First-principles data

monoclinic Sn3HfS7Se (Pm, #6); PBE+D3(BJ); unit-cell parameter a: 6.384 Å; lattice constant b: 3.656 Å; lattice constant c: 11.72 Å
cubic diamond (C), (110) face, H-passivated thin film, t = 7.5 Å; r²SCAN; electron affinity: 0.7 eV
(11-20)-oriented trigonal ordered Cd0.5Zn0.5O surface (P3m1, #156), 5.1 Å thick layer; LDA; electron affinity: 4.7 eV
(10-10)-oriented wurtzite MgO surface (P63mc, #186), 11.4 Å thick layer; GGA-PBEsol; electron affinity: 2.6 eV [lab value: MgO (Fm-3m): electron affinity = 1 eV]
monoclinic PtSnS2Se2 (P2/m, #10), two-dimensional crystal, 3-layer; LDA; electron affinity: 5.1 eV
(11-20)-oriented trigonal ordered Ga0.5Al0.5N surface (P3m1, #156), 4.8 Å thick layer; HSE06@PBE; valence band maximum below the vacuum level: 6.3 eV
(110)-oriented cubic RhMn surface (Pm-3m, #221), 4.2 Å thick layer; PET-OMat-S (machine-learned potential); γ_surf: 1.9 J/m^2
tetragonal PdCu2FeN (P4/mmm, #123); GGA-PBE; net spin moment: 0.5 Bohr magnetons per atom
triclinic Al4B4AsP5Sb2 (P1, #1); GGA-PBEsol; E_form: -0.1 eV per atom
Sc2GaAlO6 (R3); r²SCAN; unit-cell parameter a: 5.116 Å; lattice constant c: 13.48 Å
(111)-oriented cubic Bi2Au surface (Fm-3m, #225), 4.1 Å thick layer; PW91 (remark: doubtful: it includes the strain energy of another functional's geometry); γ_surf: 0.4 J/m^2
orthorhombic AlAgTe2 (Fdd2, #43); PET-OMat-S (machine-learned potential); volume per atom: 31 Å3/atom [lab value: AlAgTe2 (I-42d): volume = 29.31 Å³/atom (diffraction)]